crystal	symmetry	case	functional	remark	result	lab value
B2La2N2NiRh	P-4m2	-	LDA	-	density of states within about 0.4 eV of the Fermi level 0.312 states/eV per atom	-
C8Cs	P6/mmm	(10-10)-oriented surface, t_film = 12.9 Å	rSCAN	-	work function 2.94 eV	-
stannite CdCu2S4Sn	-	Hg_Cd, 1 in every 4 substituted	PBE0	-	theoretical widest gap near the Fermi level 1.582 eV; theoretical gap between filled and empty levels 1.582 eV	undoped CdCu2S4Sn (tetragonal, I-42m): band gap = 1.38 eV
MgLaPt4Al2	R-3m	(11-20) surface, 10.7 Å film	PBEsol	-	surface energy 1.44 J/m2	-
Al2CuFe2Ga	I4/mmm	-	PBEsol	-	energy of formation -0.25 eV/atom	-
CuGa5Ti4	P4/m	(110)-oriented surface, t_film = 13.1 Å	HSE06	-	density of states within about 0.2 eV of the Fermi level 0.419 states/eV per atom	-
HfNi2Si2	I4/mmm	Sb_Ni, 1 in every 10 substituted	r2SCAN	-	density of states within about 0.4 eV of the Fermi level 0.367 states/eV per atom	-
CuGaHf4	P4/mcc	-	r²SCAN+SOC	-	density of states within about 0.4 eV of the Fermi level 1.038 states/eV per atom	-
Ga2IrSr2	C2/m	v_Ga[0] (9-fold site), periodic cell with 30 atoms	r2SCAN	-	density of states within about 0.4 eV of the Fermi level 0.630 states/eV per atom	-
In8N2As4BiSb	Cm	-	BEEF-vdW	-	density of states within about 0.4 eV of the Fermi level 0.163 states/eV per atom	-
Al2Co2Ti	R3m	-	EAM (force field)	doubtful: it relaxed to a cell whose proportions differ from the given one's by over 8%	elastic constant C44 39.62 GPa; Poisson's ratio (Hill average) 0.315; longitudinal speed of sound in a polycrystal 5.787 km/s; transverse speed of sound in a polycrystal 3.005 km/s; elastic Debye temperature 409.8 K	-
K2NiCl4	I4/mmm	-	PBEsol+DMFT	-	largest lasting moment of a d shell in the paramagnet 1.880 μB; largest instantaneous moment of a d shell 1.912 μB	-
Nb2MnSi2	P4/mbm	(100) surface, 9.5 Å film	PBEsol+DMFT	not the ground state	largest lasting moment of a d shell in the paramagnet 3.326 μB; largest instantaneous moment of a d shell 3.532 μB	-
Mo4Pt4Ru4TaW3	Immm	-	r2SCAN	-	volume 15.0 Å³/atom	-
S7SeTa3W	Cm	N_S (site 6 of 7), 1 in every 21 substituted	rev-vdW-DF2	doubtful: it includes the strain energy of another functional's geometry	substitution energy 1.37 eV	-
BrCsFI	I4/mmm	-	HSE06	-	theoretical band gap 2.82 eV	-
GeP	P-3m1	atomically thin sheet, number of layers: 4	rev-vdW-DF2	-	mean distance to the nearest neighbour 2.372 Å; height between the outermost atoms 25.51 Å; mean spacing of the layers 6.975 Å	-
HfZrCN	P3m1	(11-20) surface, 6.4 Å film	HSEsol	doubtful: it includes the strain energy of another functional's geometry	surface energy 3.09 J/m2	-
GaN	P4_2/mnm	v_Ga[0], periodic cell with 32 atoms	SOGGA11	-	net spin moment of the cell 3 μB; largest spin moment on one atom 0.476 μB	-
monoclinic O2Zr	P2_1/c	-	PBEsol	-	volume 11.6 Å³/atom	volume = 11.74 Å³/atom (diffraction)
Au2V3	I4/mmm	(110)-oriented surface, t_film = 6.5 Å	LDA	-	work function 4.71 eV	-
CaInZn	P31m	-	HSE06	-	density of states within about 0.4 eV of the Fermi level 0.482 states/eV per atom	-
Ca2Rh2Sb	C2/c	-	r2SCAN	-	density of states within about 0.2 eV of the Fermi level 0.293 states/eV per atom	-
Al2SrTe4	-	(100) surface slab, ~12 Å thick, indexed on the ordered crystal's axes, outermost Te replaced by Se	WC	-	ionization energy 5.35 eV	-
PdAuAg4	C2/m	-	optPBE-vdW	-	theoretical band gap 0.00 eV	-
SiTi8	I4/mmm	-	N12	-	density of states within about 0.2 eV of the Fermi level 1.297 states/eV per atom	-
Hf6CuAs2	P-62m	-	v2-sregTM	-	density of states within about 0.2 eV of the Fermi level 0.694 states/eV per atom	-
Ta3WMo	C2/m	(110) surface, 8.6 Å film	r²SCAN+SOC	doubtful: it includes the strain energy of another functional's geometry	surface energy 3.25 J/m2	-
FeRu2Ta	Fm-3m	(110)-oriented surface, t_film = 8.6 Å	LDA	-	density of states within about 0.2 eV of the Fermi level 0.930 states/eV per atom; spin polarisation near the Fermi level -11.95 %; largest spin moment on one atom 2.931 μB	-
Ga2In2S3Se3	C2	(100)-oriented surface, t_film = 4.8 Å	PBEsol	-	electron affinity 5.22 eV	-
AuPtRhTi	I-4m2	-	HSE06	-	density of states within about 0.2 eV of the Fermi level 0.354 states/eV per atom; mean Fermi velocity 5.911 10⁵ m/s	-
Cd3MgS3Se	Cm	-	PET-OMAD-S (machine-learned potential)	-	shear modulus (Hill average) 15.48 GPa; Young's modulus (Hill average) 42.55 GPa; Poisson's ratio (Hill average) 0.375; longitudinal speed of sound in a polycrystal 4.163 km/s; transverse speed of sound in a polycrystal 1.863 km/s; elastic Debye temperature 214.0 K	-